Calculations on tetragonal KTlCl4 (potassium thallium chloride) (No. 88) with r2SCAN yield a calculated VBM–CBM gap of 2.76 eV. Calculations on HfSn2GeO8 (P2/m) with r2SCAN yield a hole effective mass (harmonic mean over directions) of 1.633 m_0. With r2SCAN, we obtain for tetragonal MgHfSb (magnesium hafnium antimonide) (No. 129) a phonon-limited basal-plane resistivity at 300 K of 10.73 uOhm cm, an e-ph resistivity at 300 K (I ∥ c) of 127.8 uOhm cm, an e-ph coupling constant of 0.119 and an electron mean free path at 300 K of 20.65 nm. Calculations on orthorhombic strontium orthoplumbate (Sr2PbO4) (No. 64) with B3LYP yield a calculated VBM–CBM gap of 2.96 eV. Measurements on Sr2PbO4 (Pbam) find an optical gap of 1.75 eV (roughly, at room temperature, by diffuse reflectance, on a powder). With PBEsol, we obtain for Mn2OsSn (F-43m) (remark: doubtful; without LO-TO splitting) a highest-frequency Γ mode without LO–TO splitting of 239 cm-1. Calculations on monoclinic Y4SbP2Se (No. 10) with MACE-MPA-0 (machine-learned potential) (remark: without LO-TO splitting) yield a highest-frequency Γ mode without LO–TO splitting of 271 cm-1. Calculations on cubic Cs2NaLuI6 (cesium sodium lutetium iodide) (No. 225) with N12 (remark: without LO-TO splitting) yield a highest-frequency Γ mode without LO–TO splitting of 134 cm-1. With revTPSS, we obtain for hexagonal Mo3WN4 (molybdenum tungsten nitride) (No. 187) (+1.6% strain applied along the [11-20] axis) an average DOS within approximately ±0.2 eV of the Fermi level of 0.525 states/eV per atom. With HSE06, we obtain for trigonal Cd3ZnS3Se (No. 156) a calculated smallest direct gap of 1.776 eV. With r2SCAN, we obtain for orthorhombic GaAlB2N4 (No. 38) (+0.8% (001) biaxial strain) a total energy per atom referenced to zero strain of 1.429 meV atom⁻¹ and an average in-plane stress (tensile positive) of 3.840 GPa. With PET-OMAD-S (machine-learned potential), we obtain for orthorhombic HfSeH2 (No. 31) (+2% strain applied along the [100] axis) an atomic volume of 11.6 Å^3/atom. With PET-OMat-S (machine-learned potential), we obtain for In3GaP4 (P-4m2) an average lattice thermal conductivity at 300 K of 38.07 W/m-K, a lattice contribution to the thermal conductivity normal to the c axis at 300 K of 40.18 W/m-K, a c-axis lattice thermal conductivity at 300 K of 33.86 W/m-K and a Tr(κ_L)/3 at 300 K with zero isotopic mass variance of 38.66 W/m-K. With PET-OMAD-S (machine-learned potential), we obtain for cubic In4BiSb3 (indium bismuth antimonide) (No. 215) a shear sound speed (polycrystalline) of 1.812 km/s and a Debye temperature from elastic wave velocities of 183.3 K. Calculations on orthorhombic RuRhPtAl3 intermetallic (No. 38) (-1.5% (001) biaxial strain) with r2SCAN yield an average DOS within approximately ±0.2 eV of the Fermi level of 0.197 states/eV per atom, a total energy per atom referenced to zero strain of 7.733 meV atom⁻¹ and an average in-plane stress (tensile positive) of -6.321 GPa. With PET-OMat-S (machine-learned potential), we obtain for tetragonal TiTaSi (titanium tantalum silicide) (No. 129) a softest optical mode frequency at q = 0 (negative if unstable) of 132.0 cm-1. Calculations on tetragonal Nb4N5 (niobium nitride) (No. 87) (+0.75% strain applied along the [100] axis) with PBEsol yield a softest optical mode frequency at q = 0 (negative if unstable) of 133.5 cm-1. Calculations on trigonal Fe2Al3 intermetallic (No. 164) with SCAN yield a calculated VBM–CBM gap of 0.00 eV. Calculations on tetragonal CaMgAu2Ga intermetallic (No. 119) with BEEF-vdW yield a softest optical mode frequency at q = 0 (negative if unstable) of 49.04 cm-1. Calculations on hexagonal CaNiZn4 intermetallic (No. 187) (in the unit cell of CaNiCu4) with r2SCAN yield a phonon-limited basal-plane resistivity at 300 K of 15.89 uOhm cm, an e-ph resistivity at 300 K (I ∥ c) of 9.795 uOhm cm, an e-ph coupling constant of 0.409 and an electron mean free path at 300 K of 9.460 nm. Calculations on monoclinic La3PSe2 (No. 12) with HSE06 yield a calculated VBM–CBM gap of 0.00 eV. With BLYP, we obtain for tetragonal LaAgSb2 (lanthanum silver antimonide) (No. 129) an average DOS within approximately ±0.2 eV of the Fermi level of 0.272 states/eV per atom. Calculations on Hg2Mg4SeTe5 (P3m1) (-0.8% uniaxial strain along [11-20]) with r²SCANh yield a calculated VBM–CBM gap of 0.74 eV. With DD-r²SCANH, we obtain for orthorhombic Pt2SeS (No. 69) (uniaxial strain ∥ [100]: -2.25%, transverse dimensions constant) a calculated smallest direct gap of 1.013 eV. With PET-OMAD-S (machine-learned potential), we obtain for monoclinic CaPN (No. 11) (in the unit cell of CaAsN) a softest optical mode frequency at q = 0 (negative if unstable) of 122.3 cm-1.